C36H38 (P-1): theory against experiment

Volume. In the lab it is 8.83 Å³/atom (133 K, diffraction). Calculations give 8.38 Å³/atom with r²SCAN+rVV10.